formula & space group & case & theory & result & experimental value \\
\hline
TiV$_{4}$Si$_{3}$ (101) surface & I4/mcm & 8.5 Å thick & r²SCAN & work function 4.25 eV & - \\
scandium aluminate perovskite & Pnma & - & PBE & volume 9.6 Å³ per atom & volume = 9.30 Å³/atom (293 K, diffraction) \\
CuNi$_{2}$O$_{4}$ & Fd$\bar{3}$m & neutral copper monovacancy (V$_{\mathrm{Cu}}$), simulation box of 28 atoms & revTPSS & density of states within about 0.4 eV of the Fermi level 0.418 states/eV per atom; spin polarisation near the Fermi level 71.91 %; net spin moment of the cell 2.935 μB; largest spin moment on one atom 0.426 μB & - \\
orthorhombic nickel germanide (001) surface & Pnma & 8.6 Å thick & PBEsol & surface energy 1.68 J/m² & - \\